First-principles data

| crystal | space group | measured | theory | mean atomic volume [Å^3/atom] |
|---|---|---|---|---|
| NaPH2 | Cmcm | - | DFT (r2SCAN) | 18.2 |
| Ba4 Cu3 O12 Te1 | R-3m, rhombohedral | - | DFT (r2SCAN) | 13.4 |
| Fe1 H6 Ti1 | F-43m, cubic | - | DFT-PBE | 6.5 |
| Br5 Cs1 Hg2 | I4/mcm, tetragonal | Br5 Cs1 Hg2 (P21/m): volume = 35.19 Å³/atom (diffraction) | r²SCAN+rVV10 | 36.9 |
| NiPdF4 | I41md | - | r²SCAN+U | 12.6 |
| potassium calcium carbonate fluoride | P-6m2, hexagonal | volume = 14.34 Å³/atom (295 K, diffraction) | hybrid DFT (HSE06) | 14.5 |
| Cu4 S4 Ti1 | Cm, monoclinic | - | DFT-PBE | 19.2 |
| ZrNiGa | P-62m | - | DFT (r2SCAN) | 15.5 |